DFT results

crystal & space group & system & observed & functional & remark & maximum zone-center phonon frequency (no LO-TO splitting) [1/cm] \\
\hline
MoPt & Pmma & +1.2% shear strain between [010] and [001] & - & PET-OMAD-S (machine-learned potential) & without LO-TO splitting & 220 \\
Ti4ZnInN2 & P-6m2 & -3% uniaxial strain along [1-100] & - & PET-MAD-S 1.6 (machine-learned potential) & without LO-TO splitting & 617 \\
delafossite CuGaO2 & R-3m & - & highest zone-centre phonon 729 cm⁻¹ (rhombohedral delafossite, Raman spectroscopy) & BEEF-vdW & without LO-TO splitting & 671 \\
Y$_{3}$LuCo$_{4}$ & Cm, No. 8 & - & - & DFT-PBEsol & without LO-TO splitting & 266 \\
NiAlGe & F$\bar{4}$3m, No. 216 & at p = 8 GPa & - & DFT (LDA) & without LO-TO splitting & 321 \\
Al$_{6}$As$_{5}$Sb & P$\bar{4}$m2, No. 115 & at p = 1 GPa & - & DFT-PBEsol & without LO-TO splitting & 381 \\
Ba2AgAuP2 & P-6m2 & - & - & DFT-PBEsol & without LO-TO splitting & 236 \\
CdMgS2 & Pmn21 & +1.2% uniaxial strain along [001] & - & DFT-PBEsol & without LO-TO splitting & 347 \\
YAu5 & P4/mmm & - & - & DFT-HSE06 & without LO-TO splitting & 168 \\
Ca$_{6}$InGaO$_{2}$ & Fm$\bar{3}$m, No. 225 & at p = 4 GPa & - & DFT-HSE06 & without LO-TO splitting & 361 \\
MgBeSi$_{2}$As$_{4}$ & I$\bar{4}$, No. 82 & - & - & PET-MAD-S 1.6 (machine-learned potential) & without LO-TO splitting & 485 \\
Zr3SSeTe4 & P3m1 & -2% biaxial strain in the (0001) plane & - & rVV10 & without LO-TO splitting & 280 \\
Zr2Pt2GaSb & I-42d & - & - & DFT-HSE06 & without LO-TO splitting & 240 \\
Cu$_{2}$ZnPbSe$_{4}$ & I$\bar{4}$, No. 82 & at p = 6 GPa & - & PET-OMat-S (machine-learned potential) & without LO-TO splitting & 239 \\
Sr$_{2}$FeTaO$_{6}$ & Fm$\bar{3}$m, No. 225 & - & - & PET-OMat-S (machine-learned potential) & not the ground state; without LO-TO splitting & 866 \\
CaSn$_{2}$S$_{3}$ & P$\bar{3}$m1, No. 164 & - & - & DFT-PBEsol & without LO-TO splitting & 255 \\
PdAuZn & I4mm, No. 107 & biaxially strained by +1.5% in the (001) plane & - & PET-OMAD-S (machine-learned potential) & without LO-TO splitting & 196 \\
CaRhNiGa$_{2}$ & I$\bar{4}$m2, No. 119 & - & - & DFT-PBEsol & without LO-TO splitting & 269 \\
Ta$_{3}$MnRh$_{4}$ & I4/mmm, No. 139 & - & - & PET-OMat-S (machine-learned potential) & without LO-TO splitting & 223 \\
Mg$_{2}$Zn$_{3}$S$_{5}$ & R3m, No. 160 & - & - & DFT-r2SCAN & without LO-TO splitting & 399 \\
AsF$_{3}$ & Cmcm, No. 63 & - & - & r²SCAN+D3(BJ) & without LO-TO splitting & 664 \\
BeHgZnS$_{3}$ & Imm2, No. 44 & biaxially strained by +1.5% in the (100) plane & - & r²SCAN+D4 & without LO-TO splitting & 540 \\
SrCaCdAsSb & Cmc2$_{1}$, No. 36 & +1% strain applied along the [100] axis & - & DFT-PBEsol & without LO-TO splitting & 217 \\
Hf$_{2}$TaSe$_{2}$Te$_{4}$ & P3m1, No. 156 & - & - & r²SCAN+rVV10 & without LO-TO splitting & 222 \\
MoRh$_{2}$Cu & I4/mmm, No. 139 & - & - & DFT-r2SCAN & without LO-TO splitting & 223 \\
In$_{2}$Al$_{2}$NSb$_{3}$ & R3m, No. 160 & - & - & DFT-PBEsol & without LO-TO splitting & 684 \\
Ag$_{5}$Al & P4/mmm, No. 123 & +1.5% strain applied along the [100] axis & - & DFT-HSE06 & without LO-TO splitting & 226 \\
Cu2ZnPbS4 & I-42m & - & - & DFT-r2SCAN & without LO-TO splitting & 315 \\
Mg$_{2}$CuAu$_{4}$ & I4/mmm, No. 139 & - & - & PET-OMat-S (machine-learned potential) & without LO-TO splitting & 263 \\
PtGe2 & Fm-3m & on the lattice of PtSn2 & - & DFT-r2SCAN & without LO-TO splitting & 76 \\
Zn$_{2}$SiO$_{4}$ & Pbam, No. 55 & - & - & rigid-ion Morse (force field) & without LO-TO splitting & 902 \\
CsRbIn2Br6 & Cm & - & - & DFT-PBEsol & without LO-TO splitting & 227 \\